{"formula": "Y4N2STeSe", "sg": "No. 8", "xc": "DFT (PBEsol)", "enthalpy of formation [eV atom⁻¹]": -1.86}
{"formula": "InAl7N8", "sg": "No. 6", "case": "neutral N vacancy (site 3 of 8), 32-atom supercell", "xc": "r2SCANh", "remark": "doubtful: the moment doesn't fit the electron count, so bands are partly filled on this k-mesh", "calculated largest Eg near the Fermi energy [eV]": 2.528, "calculated highest occupied to lowest unoccupied eigenvalue gap [eV]": 0.000, "total spin magnetic moment of the cell [μB]": 0.750, "largest single-site spin moment (m_max) [μB]": 0.043}
{"formula": "LiGaS2", "sg": "I-42d", "xc": "r2SCAN meta-GGA", "calculated electronic band gap [eV]": 3.57, "experimental value": "LiGaS2 (orthorhombic Pna21): band gap 4.15 eV (single crystal, optical absorption)"}
{"formula": "Ru3B", "sg": "No. 63", "case": "(110) slab, 5.3 Å thick layer", "xc": "r2SCAN+D3(BJ)-ATM+SOC", "density of electronic states g(E) within roughly 0.2 eV on either side of the Fermi level [states/eV per atom]": 1.027}
{"formula": "Zn4In4PO9", "sg": "No. 160", "case": "middle pair", "xc": "PBEsol+U", "remark": "doubtful: it includes the strain energy of another functional's geometry", "energy of the pair relative to the two isolated defects [eV]": 2.292}
{"formula": "Pd5PtB4", "sg": "No. 5", "xc": "MS-B86bl", "density of electronic states g(E) within roughly 0.4 eV on either side of the Fermi level [states/eV per atom]": 0.152, "alloy formation enthalpy from the R-3c parent compounds Pt3B2 and Pd3B2 [meV/atom]": -9.349}
{"formula": "Hf2FeIr2CuGa2", "sg": "No. 115", "case": "neutral Ir vacancy (site 1 of 2), 32-atom supercell", "xc": "r2SCAN meta-GGA", "average outward displacement of the defect's nearest neighbors [Å]": -0.091, "maximum change in position of a host atom [Å]": 0.143}
{"formula": "W3Mo2S5Se5", "sg": "No. 8", "xc": "optB88-vdW", "remark": "doubtful: it includes the strain energy of another functional's geometry", "enthalpy of formation [eV atom⁻¹]": -0.78}
{"formula": "Sc4AgCu2Ga", "sg": "No. 166", "case": "(10-10) slab, 5.4 Å thick layer", "xc": "vdW-DF2", "remark": "doubtful: it includes the strain energy of another functional's geometry", "surface energy per unit area [J/m²]": 1.29}
{"formula": "Y3Pd2Al", "sg": "No. 123", "case": "(110) slab, 4.9 Å thick layer", "xc": "r2SCAN meta-GGA", "surface energy per unit area [J/m²]": 1.08}
{"formula": "Pt5Ag6", "case": "(100)-oriented film, roughly 9 Å in thickness, a {211} face of the cubic parent, outermost platinum substituted with nickel", "xc": "r2SCAN meta-GGA", "density of electronic states g(E) within roughly 0.2 eV on either side of the Fermi level [states/eV per atom]": 0.666, "spin polarization around the Fermi energy [%]": -43.06, "largest single-site spin moment (m_max) [μB]": 0.960}
{"formula": "MgLaRh4", "sg": "No. 216", "xc": "SCAN+rVV10", "density of electronic states g(E) within roughly 0.4 eV on either side of the Fermi level [states/eV per atom]": 0.908}
{"formula": "InGa5N6", "sg": "C2", "case": "(100) surface, 9.7 Å film", "xc": "r2SCAN meta-GGA", "surface energy per unit area [J/m²]": 1.90}
{"formula": "Ca2Ta2O7", "sg": "No. 227", "case": "Na substituting for Ca, 1 in every 8 substituted", "xc": "r2SCAN meta-GGA", "total spin magnetic moment of the cell [μB]": 1, "largest single-site spin moment (m_max) [μB]": 0.417}
{"formula": "Sc2In2GaN5", "sg": "No. 71", "xc": "DFT (PBEsol)", "remark": "without LO-TO splitting", "top zone-centre optical mode [cm^-1]": 613}
{"formula": "MgTiAu4", "sg": "No. 65", "xc": "PBEsol+DMFT", "maximum dynamically screened moment of a d shell in the paramagnetic state [μB]": 0.140, "maximum short-time (τ = 0) d-shell moment [μB]": 1.640, "quasiparticle mass renormalization": 1.127}
{"formula": "BaAl2Ti2O8", "sg": "No. 147", "xc": "r2SCAN meta-GGA", "length of lattice vector a [Å]": 5.542, "unit-cell edge length c [Å]": 7.995}
{"formula": "MgRh2Al", "sg": "P4/mmm", "case": "neutral Mg-on-Al antisite, 32-atom cell, from the pure elements", "xc": "r2SCAN+rVV10", "remark": "doubtful: it includes the strain energy of another functional's geometry", "formation enthalpy [eV]": 1.61}
{"formula": "MoAl", "sg": "No. 227", "case": "(001) slab, 6.2 Å thick layer", "xc": "r2SCAN+SOC", "remark": "doubtful: it includes the strain energy of another functional's geometry", "surface energy per unit area [J/m²]": 2.40}
{"formula": "La3TiAlS7", "sg": "No. 173", "case": "Se substituting for S (site 3 of 3), 1 in every 14 substituted", "xc": "r2SCAN meta-GGA", "density of electronic states g(E) within roughly 0.4 eV on either side of the Fermi level [states/eV per atom]": 0.162, "spin polarization around the Fermi energy [%]": 88.76, "total spin magnetic moment of the cell [μB]": 4, "largest single-site spin moment (m_max) [μB]": 1.313}
{"formula": "TaMoS3Se", "sg": "No. 164", "case": "neutral Ta antisite on the Mo site, 36-atom supercell", "xc": "DFT-LDA", "density of electronic states g(E) within roughly 0.4 eV on either side of the Fermi level [states/eV per atom]": 0.435}
{"formula": "HfWMo2Si8", "sg": "No. 65", "xc": "r2SCAN meta-GGA", "length of lattice vector a [Å]": 6.494, "length of lattice vector b [Å]": 16.02, "unit-cell edge length c [Å]": 3.227}
{"formula": "Nb4AlC2P", "sg": "No. 187", "case": "(11-20) slab, 4.8 Å thick layer", "xc": "r2SCAN meta-GGA", "mean nearest-neighbor separation [Å]": 2.234, "slab thickness d between the centres of the outermost atoms [Å]": 3.856, "shortest interatomic contact [Å]": 2.068}
{"formula": "Ir5InAl4", "sg": "P4/mmm", "xc": "r2SCAN+SOC", "density of electronic states g(E) within roughly 0.2 eV on either side of the Fermi level [states/eV per atom]": 0.233}